Simulation summary

Task: estimate the GGA-PBEsol result for AgMg (Pm-3m, no. 221) (lattice fixed to that of YAg) (remark: without LO-TO splitting).
Answer: top optical phonon 106 cm⁻¹

Task: estimate the LDA result for SnZrMg2O6 (P4/mmm, no. 123) (remark: without LO-TO splitting).
Answer: top optical phonon 902 cm⁻¹

Task: estimate the GGA-PBEsol result for Al3PAs2 (Cmc21) (remark: without LO-TO splitting).
Answer: top optical phonon 420 cm⁻¹

Task: estimate the PW91 result for ordered Sc0.5In0.5N (P4/mmm, no. 123) (uniaxial strain ∥ [110]: -1%) (remark: without LO-TO splitting).
Answer: top optical phonon 489 cm⁻¹

Q: What does GGA-PBEsol give for WTaO4 (I-4m2, no. 119) (remark: without LO-TO splitting)?
A: The top optical phonon is 625 cm⁻¹.

Q: What does GGA-PBE give for CsCl-type RbCl (+3% biaxial (111) strain at constant perpendicular cell length) (remark: without LO-TO splitting)?
A: The top optical phonon is 79 cm⁻¹.
In experiments on RbCl (Fm-3m), the highest zone-centre phonon is 118 cm⁻¹ (film, far-infrared transmission).

Q: What does GGA-PBEsol give for Pt2Th (Fd-3m, no. 227) (remark: without LO-TO splitting)?
A: The top optical phonon is 221 cm⁻¹.

Task: estimate the GGA-PBEsol result for AgNaO (F-43m, no. 216) (remark: without LO-TO splitting).
Answer: top optical phonon 244 cm⁻¹

Task: estimate the r²SCAN result for ordered CdS0.5Se0.5 (P3m1, no. 156) (remark: without LO-TO splitting).
Answer: top optical phonon 261 cm⁻¹

Q: What does PBE+D3 give for K4HF3 (P4/mmm, no. 123) (remark: doubtful; without LO-TO splitting)?
A: The top optical phonon is 701 cm⁻¹.

Task: estimate the r²SCAN result for wurtzite BP (+1% biaxial (0001) strain at constant perpendicular cell length) (remark: without LO-TO splitting).
Answer: top optical phonon 799 cm⁻¹
When unstrained BP (zinc blende, F-43m) is measured, the highest zone-centre phonon is 794 cm⁻¹ (300 K, Raman scattering).

Task: estimate the GGA-PBEsol result for AlBN2 (P3m1, no. 156) (remark: without LO-TO splitting).
Answer: top optical phonon 1020 cm⁻¹

Q: What does r²SCAN give for In6P5As (C222, no. 21) (-2.4% isotropic strain within the (001) plane) (remark: without LO-TO splitting)?
A: The top optical phonon is 342 cm⁻¹.

Task: estimate the GGA-PBE result for ZnNa2O2 (Ibam, no. 72) (remark: without LO-TO splitting).
Answer: top optical phonon 486 cm⁻¹

Task: estimate the PET-OMat-S (machine-learned potential) result for GeBi2S2Te2 (I-4m2, no. 119) (remark: without LO-TO splitting).
Answer: top optical phonon 224 cm⁻¹

Q: What does PET-OMat-S (machine-learned potential) give for wurtzite AlN (P63mc) (remark: without LO-TO splitting)?
A: The top optical phonon is 704 cm⁻¹.
As measured, AlN (F-43m) has a highest zone-centre phonon of 646 cm⁻¹ (film, infrared spectroscopic ellipsometry).

Q: What does GGA-PBEsol give for B2 AlNi (+1.6% biaxial (110) strain at constant perpendicular cell length) (remark: without LO-TO splitting)?
A: The top optical phonon is 295 cm⁻¹.

Q: What does PET-OMat-S (machine-learned potential) give for WP (P-6m2, no. 187) (+3% isotropic strain within the (0001) plane) (remark: without LO-TO splitting)?
A: The top optical phonon is 375 cm⁻¹.

Q: What does AM05 give for HfCaO3 (Pm-3m, no. 221) (lattice fixed to that of SrHfO3) (remark: without LO-TO splitting)?
A: The top optical phonon is 598 cm⁻¹.

Task: estimate the PET-OMAD-S (machine-learned potential) result for TaVN2 (P-6m2) (+2% biaxial strain in the (0001) plane, other dimensions held) (remark: without LO-TO splitting).
Answer: top optical phonon 618 cm⁻¹

Q: What does SevenNet-0 (machine-learned potential) give for ordered Sc0.5Ga0.5N (P3m1, no. 156) (remark: without LO-TO splitting)?
A: The top optical phonon is 610 cm⁻¹.

Q: What does GGA-PBEsol give for Al2Ir (Fm-3m, no. 225) (remark: without LO-TO splitting)?
A: The top optical phonon is 324 cm⁻¹.

Task: estimate the SevenNet-0 (machine-learned potential) result for K2AgF4 (Cmmm) (remark: without LO-TO splitting).
Answer: top optical phonon 356 cm⁻¹

Q: What does PET-OMat-S (machine-learned potential) give for GaAs (P63/mmc, no. 194) (lattice fixed to that of AlAs) (remark: without LO-TO splitting)?
A: The top optical phonon is 193 cm⁻¹.
Measurements on unstrained GaAs (F-43m) find a highest zone-centre phonon of 268.2 cm⁻¹ (far-infrared ellipsometry).

Q: What does optB88-vdW give for antiperovskite InLa3N (Pm-3m, no. 221) (-3% isotropic strain within the (001) plane) (remark: doubtful: the pseudopotential, basis or grid may have caused an error; without LO-TO splitting)?
A: The top optical phonon is 356 cm⁻¹.

Q: What does GGA-PBE give for ScLu3S4 (Pm-3m, no. 221) (remark: without LO-TO splitting)?
A: The top optical phonon is 297 cm⁻¹.

Task: estimate the GGA-PBEsol result for γ-P3N5 (Imm2, no. 44) (under 2 GPa) (remark: without LO-TO splitting).
Answer: top optical phonon 1164 cm⁻¹

Q: What does MACE-MPA-0 (machine-learned potential) give for Heusler SnCuRh2 (Fm-3m, no. 225) (+3.6% biaxial (001) strain at constant perpendicular cell length) (remark: without LO-TO splitting)?
A: The top optical phonon is 153 cm⁻¹.

Q: What does CHGNet 0.3.0+D3(BJ) (machine-learned potential) give for BiTeBr (Pnma, no. 62) (remark: without LO-TO splitting)?
A: The top optical phonon is 117 cm⁻¹.
Measurements on BiTeBr (ambient-pressure layered phase, BiTeI type, P3m1) find a highest zone-centre phonon of 152 cm⁻¹ (single crystal, 300 K, Raman spectroscopy).

Task: estimate the GGA-PBEsol result for Al2RuCo (P4/mmm, no. 123) (uniaxial strain ∥ [001]: -1.5%) (remark: without LO-TO splitting).
Answer: top optical phonon 399 cm⁻¹

Task: estimate the GFN1-xTB (tight binding) result for zinc-blende Si0.5Ge0.5 (+3.6% biaxial (110) strain at constant perpendicular cell length) (remark: without LO-TO splitting).
Answer: top optical phonon 297 cm⁻¹
In the lab, Si0.5Ge0.5 (diamond-type random alloy, Fd-3m) shows a highest zone-centre phonon of 490 cm⁻¹ (film, 300 K, Raman scattering).

Task: estimate the PET-OMat-S (machine-learned potential) result for Sn3Ag2Au (Cmmm, no. 65) (remark: without LO-TO splitting).
Answer: top optical phonon 108 cm⁻¹